CdZn5O6 (Cm) | AM05 | harmonic mean of the directional hole effective masses 0.388 m₀
VAlO3 (R3c), ferromagnetic | r2SCAN | largest atomic spin magnetic moment 1.830 μB
SnSi3O8 (Pmm2) | SevenNet-l3i5+D3(BJ) (machine-learned potential) | G_VRH 138.6 GPa | modulus of elasticity (Hill average) 353.3 GPa | maximum zone-centre phonon frequency ω_max of the modelled cell 960.6 cm⁻¹ | ΔE relative to the Immm configuration 24.57 meV per atom
rock-salt scandium antimonide, under uniaxial strain of -2% in the [001] direction | SevenNet-0 (machine-learned potential) (remark: without LO-TO splitting) | highest optical phonon frequency at Γ 156 cm⁻¹
YScAlN3 (Imm2) | PBEsol | wavenumber of the lowest-lying optical phonon at the Brillouin zone centre (negative if imaginary) -218.9 cm⁻¹
Mg3Cd2O5 (Immm), +1% biaxial strain in the (001) plane | LDA | conduction-band effective mass 0.24 m₀
MgLa2P2Te (P-6m2) | PBE | wavenumber of the lowest-lying optical phonon at the Brillouin zone centre (negative if imaginary) 33.42 cm⁻¹ | average high-frequency dielectric constant 8.293
AlB4P5 (Cm) | PBEsol | theoretical band gap Eg 0.39 eV
InGa2P3 (P3m1) | rSCAN | theoretical min. direct gap 1.199 eV
ordered W0.5Mo0.5S2 (P-6m2), biaxial ε∥ = +2%, (0001) plane | PBE+D3(BJ) | static k value 12.6
Au2Ni3Sn2 (Cm), under uniaxial strain of -2.4% in the [010] direction | r2SCAN | electronic DOS in a window of about ±0.2 eV centered on the Fermi energy 0.615 states/eV per atom
Ti4V2CN (P-3m1) | PET-OMat-S (machine-learned potential) | stiffness matrix element C44 26.88 GPa | VRH Poisson's ratio 0.351 | polycrystalline longitudinal sound velocity 6.505 km/s | transverse acoustic velocity vT in polycrystalline form 3.115 km/s | Debye temperature from elastic constants 441.9 K
TaNbN2 (C2/m) | r2SCAN | atomic volume 10.8 A^3/atom
RuCoSi4 (R-3m), under 4 GPa | PBE | theoretical band gap Eg 0.00 eV
WMo3S5Se3 (Cm), biaxial ε∥ = +0.75%, (100) plane | PBE+D3(BJ) | distance from sulfur to the furthest atom in its first coordination sphere 2.421 Å | strain perpendicular to the (100) plane -0.267 %
Nb2AsP (Pc) | PBEsol | shortest As nearest-neighbour distance 2.562 Å | distance from arsenic to the furthest atom in its first coordination sphere 2.627 Å
Be4TeSe7 (F-43m) | PBE | crystallographic density Dx 4.044 g cm⁻³ | average nearest-neighbor distance 2.272 Å | length of lattice vector a 10.56 Å | Se-site bond distance averaged over the first neighbor shell 2.228 Å
KI (Pm-3m) | r2SCAN | conduction-band effective mass 0.30 m₀; vs lab value: KI (rock salt, Fm-3m): electron mass 0.54 m_e (polaron mass)
CoCu2Al2 (R3m), biaxial ε∥ = +2%, (0001) plane | LDA (VWN) | electronic DOS in a window of about ±0.2 eV centered on the Fermi energy 0.680 states/eV per atom | spin polarization near EF -34.92 % | largest atomic spin magnetic moment 0.871 μB
GaBNP (P-6m2) | RPBE+D3 | atomic volume 15.5 A^3/atom
SnZnO2 (P-6m2), at the lattice parameters of CuZnO2 | revPBE | electronic DOS in a window of about ±0.2 eV centered on the Fermi energy 0.209 states/eV per atom | average vF 5.212 10⁵ m/s
CuAu-ordered In0.5Ga0.5Sb | PBEsol+D3(BJ) | atomic volume 30.3 A^3/atom
cuprite (dicopper oxide) | PBEsol | VRH Poisson's ratio 0.478 | polycrystalline longitudinal sound velocity 4.687 km/s | transverse acoustic velocity vT in polycrystalline form 0.955 km/s | Debye temperature from elastic constants 139.5 K; vs lab value: Poisson's ratio 0.454 (single crystal, ultrasonic), longitudinal speed of sound 4.5 km/s (single crystal), Debye temperature 182 K (298 K, from Debye-Waller factor, using heavy-atom mass only, X-ray diffraction)
Sn2Ge5Si (Pm), +3% uniaxial strain along [100] | PBEsol | atomic volume 25.6 A^3/atom